Calculated properties

With EAM (force field), we obtain for triclinic Co2Cu4Ni [P1] a volume of 11.5 Å³ per atom.
With r2SCAN, we obtain for triclinic Cd2Hg2S3Se3Zn2 [P1] (P1 ordered phase, 50% dissimilar pairs) an E_f of -0.61 eV/atom.
Experiment gives unstrained MnPd (P4/mmm) a volume of 14.84 Å³/atom (diffraction). Calculations on tetragonal MnPd [P4/mmm] (+2% (001) biaxial strain) with SevenNet-0 (machine-learned potential) (remark: not the ground state; doubtful: it relaxed to a cell whose proportions differ from the given one's by over 8%) yield a volume of 15.3 Å³ per atom.
Calculations on triclinic C5H12Cl2N4OZn [P-1] (pressure: 1.5 GPa) with PET-OMat-S+D3(BJ) (machine-learned potential) (remark: without LO-TO splitting) yield a highest phonon wavenumber at q = 0 (without LO–TO splitting) of 3497 cm-1.
Calculations on Sr2CuSb [Fm-3m] with PBEsol yield a volume of 28.6 Å³ per atom.
Calculations on tetragonal CdHgSe8Si2Tl4 [P-42m] (lattice fixed to that of Tl4CdHgSi2Te8) with r2SCAN (remark: doubtful) yield a directional harmonic mean hole mass ⟨1/mh*⟩⁻¹ of 1.491 m0.
With PBEsol, we obtain for rhombohedral K2NbO6Ta [R3m] an electron effective mass m* of 0.49 m0.
With PBEsol, we obtain for Mn2SnAl [P4/mmm] (remark: without LO-TO splitting) a highest phonon wavenumber at q = 0 (without LO–TO splitting) of 306 cm-1.